Simulation summary

At the PBEsol level, CrWSb2 [P-3m1, #164] shows a N(E_F) of 0.710 states/eV per atom, an average Fermi velocity of 2.594 10⁵ m/s, a spin polarisation near the Fermi level of 58.92 % and a maximum local spin moment of 2.976 μB.
According to GFN1-xTB (tight binding), lonsdaleite germanium (at 4.5 GPa) has a lowest q = 0 optical phonon frequency ν_opt (minus sign if imaginary) of 40.96 cm^-1.
At the PBEsol level, Pb2ZrTiO6 [P4/mmm] shows a unit-cell edge length a of 5.682 Å, a cell length c of 4.059 Å, a volumetric mass density of 8.229 g/cm3, a mean distance to the closest neighbouring atom of 2.148 Å and a minimum nearest-neighbour distance for Pb of 2.841 Å.
At the r2SCAN level, Ti12In2SnSi [P-6m2, #187] shows a ΔH_f of -0.29 eV per atom.
At the PBE level, CrB-type CaSi [Cmcm] (at 8 GPa) shows a density of electronic states g(E) within roughly 0.2 eV on either side of the Fermi level of 0.440 states/eV per atom.
At the vdW-DF-C09 level, Cs2HgSe [Fm-3m] (on the lattice of Cs2HgTe) shows a compression modulus of 13 GPa.
At the HSE06 level, MnRu2Al [I4/mmm, #139] shows a maximum local spin moment of 3.506 μB.
At the PBEsol level, Nb5C6 [P6_3/mcm, #193] shows a density of electronic states g(E) within roughly 0.4 eV on either side of the Fermi level of 0.322 states/eV per atom.
At the PBEsol level, BaFe2TiO6 [R3, #146] (on the lattice of BaFe2HfO6) shows a maximum local spin moment of 3.669 μB.
At the r2SCAN level, ZrVSiN [R3m, #160] shows a mean atomic volume of 13.5 Å³ per atom.
At the Stillinger-Weber (force field) level, Hg2Zn5S6Se [R3m, #160] (-1.5% biaxial strain in the (0001) plane) shows a total energy per atom referenced to zero strain of 3.305 meV per atom and an average in-plane stress (tensile positive) of -1.558 GPa.
According to PBE, lanthanum tantalate [P-4m2, #115] has a mean atomic volume of 12.8 Å³ per atom. Experiment gives LaTaO4 (Cmc21) a volume of 13.72 Å³/atom (diffraction).
According to PBEsol, Sn5SiGe6 [P3m1, #156] (-1% biaxial strain in the (11-20) plane) has an average in-plane stress (tensile positive) of -1.158 GPa.
According to PBEsol, In3SbBi2 [Pmm2, #25] (-1% biaxial strain in the (001) plane) (remark: doubtful) has a density of electronic states g(E) within roughly 0.4 eV on either side of the Fermi level of 0.270 states/eV per atom.
At the WC level, Ta2NbC3 [P-3m1, #164] shows a ΔH_f of -0.72 eV per atom.
At the GLLB-SC level, GeSiO4 [C222_1, #20] shows a harmonic mean of the directional hole effective masses of 2.559 m0.
At the PBE level, TiSi3O8 [Pmm2, #25] shows a mean atomic volume of 8.7 Å³ per atom.
At the PBE level, B20 cobalt monogermanide [P2_13, #198] (at 5 GPa) shows a unit-cell edge length a of 4.585 Å, a volumetric mass density of 9.064 g/cm3, a mean distance to the closest neighbouring atom of 2.369 Å, a minimum distance from Ge to its nearest neighbors of 2.369 Å, a longest center-to-vertex distance in the Ge coordination polyhedron of 2.844 Å and a volumetric change of -2.902 %. Experiment gives CoGe (Ni3Sn4 type, C2/m) at ambient pressure a density of 8.24 g/cm³ (pycnometric). Experiment gives CoGe (P213) at ambient pressure a = 4.64 Å (295 K, powder X-ray diffraction).
At the PBEsol level, CaMg2Sb2 [P-3m1] (+1.5% biaxial strain in the (0001) plane, other dimensions held) (remark: doubtful) shows an ε(0) of 17.7.
At the LDA level, Zr2HfTiO8 [P1, #1] (+0.5% biaxial strain in the (100) plane) shows a unit-cell edge length a of 4.983 Å, a lattice constant b of 5.113 Å, a cell length c of 5.208 Å, a volumetric mass density of 6.811 g/cm3, a mean distance to the closest neighbouring atom of 2.006 Å and a minimum distance from Zr to its nearest neighbors of 2.036 Å.
According to PBE, 4H-silicon carbide (+3% biaxial strain in the (0001) plane) has a total energy per atom referenced to zero strain of 31.79 meV per atom and an average in-plane stress (tensile positive) of 15.30 GPa.
At the PBEsol level, FePtNi2 [R-3m, #166] shows a magnetic moment per atom of 1.06 Bohr magnetons per atom.
According to vdW-DF2, TiSn2Se6 [R-3, #148] (-1.5% biaxial strain in the (0001) plane, other dimensions held) has a theoretical band gap of 0.00 eV.
According to PET-OMat-S+D3(BJ) (machine-learned potential), SnPtS4 [C2/m, #12] has a mean atomic volume of 20.7 Å³ per atom.